Computed values

When C₆H₁₇PN₂O₅ in P1̄, No. 2 is calculated with HSE06+D3, the calculated energy band gap is 6.48 eV.
When IrBa₃O₆ in C2/m, No. 12 is calculated with SCAN, the magnetic moment per atom is 0.00 Bohr magnetons per atom.
When YInTe₂ in Cccm, No. 66 is calculated with r²SCAN, the cell volume per atom is 31.4 A^3/atom.
We ran HSE06 on BeAg2SiTeSe3 in P1 (remark: doubtful: it includes the strain energy of another functional's geometry) and found that its formation enthalpy is -0.43 eV/atom.
We ran HSE06 on MgCaSr₂Cl₈ in Cmmm, No. 65 (+2% biaxial strain parallel to (100), zero out-of-plane strain) and found that its calculated energy band gap is 6.09 eV.
We ran PBEsol on LiCaSeF in P4/nmm, No. 129 and found that its wavenumber of the lowest-lying optical phonon at the Brillouin zone centre (negative if imaginary) is 91.94 cm-1, its mean high-frequency relative permittivity is 4.464, its directionally averaged long-wavelength refractive index is 2.113 and its ne − no is -0.163.
We ran PBEsol on Zn₃MgSeTe₃ in P3m1, No. 156 (using the MgCd₃SeTe₃ cell parameters) and found that its direction-averaged hole mass mh (harmonic mean) is 0.167 m_0, its shear modulus (VRH average) is 15.79 GPa, its Young's modulus (Voigt–Reuss–Hill average) is 38.10 GPa, its elastic modulus C11 is 41.08 GPa and its elastic modulus C12 is 13.11 GPa.
We ran HLE16 on Sr₂TeCl₂ in P3̄m1, No. 164 and found that its calculated lowest direct band-gap energy E_dir is 4.425 eV.
We ran r²SCAN on CdSnGe₂As₄ in P1, No. 1 and found that its calculated energy band gap is 0.00 eV.
We ran HSE06+D3 on GaIn₇Te₃Se₅ in P3m1, No. 156 and found that its cell length a is 4.104 angstrom, its c-axis length is 34.95 angstrom, its ρ_calc is 5.379 g/cm³, its average nearest-neighbor distance is 2.693 angstrom, its shortest center-to-vertex distance in the Ga coordination polyhedron is 2.574 angstrom and its longest center-to-vertex distance in the Ga coordination polyhedron is 2.631 angstrom.
When Ni₂Cu₅Co in I4/mmm, No. 139 is calculated with SevenNet-l3i5 (machine-learned potential), the elastic modulus C44 is 90.74 GPa, the Poisson's ratio (Voigt–Reuss–Hill average) is 0.347, the polycrystalline longitudinal sound velocity is 5.109 km/s, the isotropic aggregate VS is 2.470 km/s and the elastic Debye temperature θD is 367.5 K.
We ran TPSSh on Ba2SrCaSe3S in Pm and found that its calculated energy band gap is 2.67 eV.
We ran rVV10 on C₇H₉N in Fdd2, No. 43 (under an applied pressure of 0.5 GPa) and found that its cell volume per atom is 8.6 A^3/atom. When C7H9N (Fdd2) at ambient pressure is measured, the volume is 9.48 Å³/atom (120 K, diffraction).
We ran MACE-MPA-0 (machine-learned potential) on HgAgCa₂As₂ in P6̄m2, No. 187 and found that its shear modulus (VRH average) is 13.80 GPa, its Young's modulus (Voigt–Reuss–Hill average) is 37.16 GPa, its elastic modulus C11 is 69.99 GPa, its elastic modulus C12 is 51.47 GPa, its elastic modulus C13 is 25.35 GPa and its elastic modulus C33 is 43.89 GPa.
We ran WC on TaCaNO₂ in I4/mcm, No. 140 and found that its formation enthalpy is -2.47 eV/atom.
When zinc-blende SiGe in F-43m (+1% uniaxial strain along [001]) is calculated with PBEsol, the cell volume per atom is 21.3 A^3/atom.